## monoclinic C4 Ta1 Ti2 V3 [C2]
PET-OMat-S (machine-learned potential) results
volume: 11.6 Å³/atom

## tetragonal Ga1 In1 N2 [P-4m2], 5 GPa
PET-OMat-S (machine-learned potential) results
volume: 13.4 Å³/atom

## tetragonal Li4 Pb1 Rh4 Si3 [I4mm]
r2SCAN+SOC results
volume: 17.0 Å³/atom

## orthorhombic Cd3 S1 Se1 Te1 [Imm2]
revTPSS results
volume: 29.8 Å³/atom

## rhombohedral Mg1 O2 Zn1 [R3m]
MS-B86bl results
volume: 12.2 Å³/atom

## tetragonal Hf1 Mo1 Sn1 [I4mm]
PET-OMat-S (machine-learned potential) results
volume: 19.4 Å³/atom

## HfFeIrIn [F-43m], +2.4% biaxial strain in the (110) plane
r2SCAN results
volume: 16.4 Å³/atom

## rhombohedral WS2
r2SCAN+D3(BJ) results
volume: 18.0 Å³/atom
experiment: volume 17.74 Å³/atom (diffraction)

## monoclinic Ag2 Al2 Cu1 Pt1 [C2]
HSE03+SOC results
remark: doubtful: the cells may differ in a second way, such as a distortion that only some of them made, so their differences needn't come from the stated change
volume: 15.6 Å³/atom

## monoclinic Cd1 Pb2 S6 Sn3 [C2/m]
HSEsol results
volume: 24.1 Å³/atom

## trigonal S2 Te4 Ti3 [P3m1], 2 GPa
BEEF-vdW results
volume: 24.2 Å³/atom

## PdNi2Sn4 [R-3m]
HSE06 results
volume: 18.9 Å³/atom